Calculated properties

HSE predicts that the (10$\bar{1}$0) surface plane of SrThCl$_{6}$ (R$\bar{3}$, No. 148) (d$_{slab}$ = 7.8 Å) has an electron affinity of 3.02 eV.
HSE gives the (11$\bar{2}$0) surface plane of RbKCd$_{2}$As$_{2}$ (P$\bar{3}$m1, No. 164) (d$_{slab}$ = 9.0 Å) a calculated band gap of 1.33 eV.
PBEsol+DMFT predicts that D019 MoCo3 (P63/mmc) has a highest long-lived on-site d-electron moment in the paramagnetic (PM) phase of 0.235 Bohr magnetons and a largest instantaneous d-electron local moment of 1.766 Bohr magnetons.
GGA-PBEsol predicts that Mg$_{4}$Pt$_{2}$GaGe (P$\bar{6}$m2, No. 187) has a DOS within ~0.2 eV of E$_{F}$ of 0.165 states/eV per atom, a Voigt–Reuss–Hill shear modulus of 58.43 GPa, an E$_{Hill}$ of 145.9 GPa, an elastic stiffness constant C$_{11}$ of 205.6 GPa, an elastic stiffness constant C$_{12}$ of 95.56 GPa and an elastic stiffness constant C$_{13}$ of 31.10 GPa.
r²SCAN gives $\mathrm{Pd_{Pt}}$ in Ru$_{2}$PtCuAl$_{2}$ (P4/mmm, No. 123) (1 of 4 replaced) a unit cell dimension a of 3.014 Å, a c of 8.830 Å, an avg. dopant–NN distance (14 neighbors) of 2.815 Å and a relative change in volume per atom of -0.025 %.
SG4 predicts that IrB3 (P-6m2) has a DOS within ~0.2 eV of E$_{F}$ of 0.396 states/eV per atom and a ⟨v$_{F}$⟩ of 5.871 10⁵ m/s.
HSE predicts that the (010) surface plane of Mg$_{2}$LaPt (Cmcm, No. 63) (d$_{slab}$ = 5.2 Å) has a calculated band gap of 0.00 eV.
rev-vdW-DF2 predicts that CuCl$_{4}$ (C2/m, No. 12) has a total magnetic moment per atom of 0.20 μB/atom.
Experiment gives Sn2TiO4 (P42/mbc) an optical gap of 1.5 eV (roughly, the onset of the photovoltage, at an unstated temperature, by surface photovoltage spectroscopy, on a powder). DD-RSH-CAM gives $\mathrm{Zr_{Sn}}$ in Sn$_{2}$TiO$_{4}$ (P4$_{2}$/mbc, No. 135) (1 of 8 replaced) (remark: doubtful) a calculated largest energy gap near the Fermi level of 1.736 eV.
GGA-PBEsol gives the (10-10) surface of SrMgAu2Ga2 (P-3m1) (3.9 Å film) (remark: doubtful) a DOS within ~0.2 eV of E$_{F}$ of 0.720 states/eV per atom.
r2SCAN+rVV10+SOC gives $\mathrm{Nb_{Hf}}$ (site 1 of 2) in Hf$_{3}$ZrC$_{4}$ (P4/mmm, No. 123) (1 of 12 replaced) a DOS within ~0.4 eV of E$_{F}$ of 0.140 states/eV per atom.
GGA-PBEsol gives the (010) surface plane of TiW$_{2}$NbO$_{8}$ (Imm2, No. 44) (d$_{slab}$ = 10.3 Å) a workfunction of 4.52 eV.
GGA-PBEsol predicts that GaAlBAs3 (Imm2) has a lowest zone-center optical phonon frequency (negative if imaginary) of 74.52 cm⁻¹.
r²SCAN predicts that a two-dimensional structure of titanium monofluoride has a workfunction of 4.06 eV.
In experiments on bulk Sb2Se3 (Pnma), the band gap is 1.2 eV (300 K). HSE06@PBE predicts that a sheet of orthorhombic Sb2Se3 (Pnma) (2 layers) has a calculated band gap of 1.21 eV.
GGA-PBEsol predicts that a neutral Pt vacancy (site 4 of 5) in WRhPt14 (P4/mmm) (32-atom cell, from the pure elements) has an E$_{f}$ of 1.23 eV.
HSE gives Al substituting for Si in HfGeSiN4 (I212121) (1 in 4) a calculated largest energy gap near the Fermi level of 3.686 eV and a calculated energy gap between occupied and unoccupied states of 0.000 eV.
r²SCAN gives the (100) surface of Sc2Cu2Zn3 (C2/m) (12.5 Å film) a workfunction of 3.47 eV.
HISS gives the (100) surface of GdNiO3 (Pnma) (5.5 Å film) (remark: doubtful: this k-mesh is coarse for a metal) an electron affinity of 5.30 eV.
SCAN+rVV10 gives a (010)-oriented slab of LaNi$_{2}$Zn$_{5}$ (~7 Å thick, indexed on the ordered crystal's axes, outermost Zn replaced by Mg) a DOS within ~0.2 eV of E$_{F}$ of 0.586 states/eV per atom.
r²SCAN gives CaMnF$_{6}$ (R$\bar{3}$, No. 148) a largest atomic spin magnetic moment of 2.568 Bohr magnetons.
r²SCAN predicts that $\mathrm{Lu_{Sr}}$ (3-fold site) in Sr$_{2}$ZnAsBi (P$\bar{1}$, No. 2) (1 of 12 replaced) has a unit cell dimension a of 4.527 Å, a length of lattice vector b of 7.599 Å, a c of 9.502 Å, an avg. dopant–NN distance (3 neighbors) of 2.769 Å and a relative change in volume per atom of -2.218 %.
r2SCAN+rVV10 predicts that $\mathrm{Nb_{Ge}}$ in germanium disulfide (I$\bar{4}$2d, No. 122) (1 of 10 replaced) has a M$_{tot}$ per cell of 1 Bohr magnetons and a largest atomic spin magnetic moment of 0.536 Bohr magnetons.
GGA-PBEsol predicts that the (010) surface plane of LuWO$_{4}$ (P2/c, No. 13) (d$_{slab}$ = 16.4 Å) has a DOS within ~0.2 eV of E$_{F}$ of 0.560 states/eV per atom.
r²SCAN predicts that $\mathrm{V_{Ca}}$[0] in calcium carbonate (P$\bar{1}$, No. 2) (30 atoms/cell) has a M$_{tot}$ per cell of 2 Bohr magnetons and a largest atomic spin magnetic moment of 0.239 Bohr magnetons.
r²SCAN predicts that the (11-20) surface of Hg3ZnTe4 (R3m) (6.8 Å film) has an electron affinity of 3.99 eV.
LDA gives a neutral Va_Au center in rhombohedral Sr4AuN2I (R-3m, No. 166) (32-atom supercell, referenced to the pure elements) (remark: doubtful: it includes the strain energy of another functional's geometry) an E$_{f}$ of 0.58 eV.
r2SCAN+rVV10 gives the (100) surface plane of Sc$_{2}$BiO (P4/nmm, No. 129) (d$_{slab}$ = 10.5 Å) a workfunction of 3.29 eV.
MACE-MPA-0 (machine-learned potential) predicts that the (11$\bar{2}$0) surface plane of Co$_{4}$NiCu (P3m1, No. 156) (d$_{slab}$ = 6.1 Å) has a surface energy σ of 2.35 J/m2.
r²SCAN gives $\mathrm{Cu_{Nb}}$[0] (next to 1 Cu and 13 Nb) in Nb$_{3}$Cu (P4/nmm, No. 129) (copper-rich, 32 atoms/cell) an E$_{f}$ of 0.69 eV.
HSE predicts that TiNb3C2N2 (R3m) has a DOS within ~0.4 eV of E$_{F}$ of 0.250 states/eV per atom.
MACE-MPA-0 (machine-learned potential) gives TaFePt$_{2}$ (I4/mmm, No. 139) (remark: without LO-TO splitting) a maximum zone-center phonon frequency (no LO-TO splitting) of 203 cm⁻¹.